Computed values

brannerite-type O<sub>6</sub>V<sub>2</sub>Zn | WC | calculated smallest direct gap 2.242 eV; vs experiment: smallest direct gap 2.6 eV (powder, diffuse reflectance)
Fe<sub>5</sub>Ni<sub>2</sub>PdPt<sub>2</sub> (#123), biaxially strained by +1.2% in the (100) plane | r2SCAN | net magnetic moment 1.7 μB/atom
Ag<sub>2</sub>GeS<sub>3</sub> (#36), biaxially strained by +2.4% in the (100) plane | HSE06 | volume 23 Å³/atom; vs experiment: unstrained Ag2GeS3 (Cmc21): volume 22.06 Å³/atom (diffraction)
C<sub>7</sub>H<sub>7</sub>ClN<sub>2</sub>O (#2) | r²SCAN+D3(BJ) | shear modulus (Hill average) 5.52 GPa | Young's modulus (Hill average) 14.74 GPa | Poisson's ratio (Hill average) 0.335
MoSe<sub>6</sub>W<sub>2</sub> (#187), biaxially strained by -0.75% in the (0001) plane | HSE06+D3 | calculated band gap 1.6 eV
AsAu<sub>4</sub>Bi<sub>2</sub>PSr<sub>4</sub> (#156) | PET-MAD-S 1.6 (machine-learned potential) | bulk modulus 50 GPa
GaO<sub>6</sub>Sc<sub>3</sub> (#146) | GW (G0W0 from r²SCAN) | calculated smallest direct gap 6.787 eV | median energy of the optical transitions 10.49 eV
Pb4SnS3Se2 (I4/mmm), +2% uniaxial strain along [110], other dimensions held | HSE06 | calculated smallest direct gap 0.561 eV | energy relative to the unstrained cell 3.995 meV/atom | uniaxial stress, positive in tension 2.308 GPa
Be<sub>3</sub>Cd<sub>2</sub>O<sub>5</sub> (#119) | MS0 | mean electron effective mass 0.33 m_e
Ir<sub>6</sub>MoTa (#187) | r2SCAN | density of states within about 0.2 eV of the Fermi level 0.462 states/eV per atom
blue gold (AuIn<sub>2</sub>), +1.8% shear deformation between [001] and [110] | r²SCAN+SOC | calculated band gap 0.0 eV; vs experiment: unstrained AuIn2 (Fm-3m): band gap 0 eV (a metal, no gap)
AgAlGa<sub>4</sub>Se<sub>8</sub> (#111), cell parameters taken from AgIn<sub>4</sub>AlSe<sub>8</sub> | MACE-MPA-0+D3(BJ) (machine-learned potential) | bulk modulus 18 GPa